First-principles data

Crystal & Space group & System & Theory & Remark & Result & measured \\
\hline
TaVS2Se2 & - & 2D form, with the lattice vectors of TaNbS2Se2 & PBE & - & degree of spin polarisation around EF 35.92 %; largest single-site spin moment (m_max) 1.291 μ_B & - \\
AuNiSe2 & Amm2 & external pressure of 4.5 GPa & PBEsol & - & longest Se bond length in the first coordination shell 2.516 angstrom; ΔV/V -6.009 % & - \\
TiTaNbRu3 & Pmm2 & biaxially strained by -2.25% in the (001) plane & PBE & - & mean density of states in a window of roughly ±0.4 eV centred on EF 0.725 states/eV per atom & - \\
tantalum mononitride & P63mc & - & WC & - & mean density of states in a window of roughly ±0.2 eV centred on EF 0.216 states/eV per atom; mean Fermi velocity ⟨vF⟩ 3.084 10⁵ m/s & - \\
Ge2Si & C2/m & - & Tersoff (force field) & without LO-TO splitting & highest optical phonon frequency at Γ 498 cm⁻¹ & - \\
LaPb3 & Pm-3m & with the lattice vectors of LaSn3 & PET-OMAD-S (machine-learned potential) & - & G_VRH 10.99 GPa; modulus of elasticity (Hill average) 31.46 GPa; c11 77.45 GPa; c12 76.31 GPa; c44 33.93 GPa; Poisson's ratio (Voigt–Reuss–Hill average) 0.432 & - \\
Sn2Al & I4/mmm & - & optB88-vdW & doubtful & mean Fermi velocity ⟨vF⟩ 10.41 10⁵ m/s & - \\
In2GaAlN4 & P3m1 & +1.2% uniaxial strain along [0001] & GFN1-xTB (tight binding) & - & cell volume per atom 15.0 Å3/atom & - \\
Al2PAs & P3m1 & with the lattice vectors of Ga2PAs & PBE & without LO-TO splitting & highest optical phonon frequency at Γ 401 cm⁻¹ & - \\
Y2ScIn3N6 & C2 & uniaxially strained by +0.8% along [001] & r2SCAN & - & electron effective mass 0.19 m0 & - \\
boron phosphide & P63/mmc & - & r2SCAN+rVV10 & without LO-TO splitting & highest optical phonon frequency at Γ 984 cm⁻¹ & BP (zinc blende, F-43m): highest zone-centre phonon = 794 cm⁻¹ (300 K, Raman scattering) \\
LaAu3SiAl & P2/m & on the lattice of LaAu3GaAl & PBE & - & mean NN distance 2.801 angstrom; mean distance d_avg of the 8 nearest atoms from the Si site 2.774 angstrom & - \\
L12 ScIn3 & - & - & LDA & doubtful & mean Fermi velocity ⟨vF⟩ 5.801 10⁵ m/s & - \\
CdSeMoO6 & - & sheet & PBEsol & - & conduction band minimum below the vacuum level 5.07 eV & - \\
LiInCl4 & R-3m & external pressure of 2 GPa & PET-OMAD-S (machine-learned potential) & - & cell volume per atom 21.2 Å3/atom & - \\
Hg2SSe & P3m1 & - & PBE & doubtful & c44 12.41 GPa; Poisson's ratio (Voigt–Reuss–Hill average) 0.363; longitudinal wave velocity of the polycrystalline aggregate 2.948 km/s; polycrystalline shear wave velocity 1.365 km/s; elastic Debye temperature θD 149.2 K & - \\
Cd3Se3O10 & P21 & - & PBEsol & - & lattice parameter along the a axis 8.392 angstrom; b-axis lattice constant 5.375 angstrom; c-axis length 10.74 angstrom; crystal density 5.314 g/cc; mean NN distance 1.800 angstrom; cell angle beta (conventional cell) 108.7 deg & a = 8.303, b = 5.338, c = 10.848 Å (diffraction, on the paper's own axes) \\
Ti2V2WMo & C2/m & - & PBE & - & mean distance d_avg of the 16 nearest atoms from the Ti site 3.047 angstrom & - \\
SnC7 & P-43m & - & r2SCAN & - & Poisson's ratio (Voigt–Reuss–Hill average) 0.204; Vickers hardness predicted by an empirical model 31.06 GPa; longitudinal wave velocity of the polycrystalline aggregate 10.29 km/s; polycrystalline shear wave velocity 6.280 km/s; elastic Debye temperature θD 1029 K & - \\
tetragonal PTO & - & biaxially strained by -1% in the (110) plane & mBJ & - & orientationally averaged effective hole mass (harmonic average) 0.566 m0 & - \\
MnCoPt6 & P4/mmm & - & r2SCAN & - & magnetic moment per atom 1.02 Bohr magnetons per atom & - \\
Cd3ZnSSe3 & Cm & (001) in-plane biaxial strain of +3%, no out-of-plane cell relaxation & HSE06@PBE & - & computed bandgap 1.38 eV & - \\
HgZnTe2 & P-4m2 & - & Stillinger-Weber (force field) & - & cell volume per atom 30.9 Å3/atom & - \\
YSc3Ga3N7 & R3m & - & PET-OMAD-S (machine-learned potential) & - & minimum optical phonon frequency ω_min at the Γ point (imaginary modes negative) -98.04 cm⁻¹ & - \\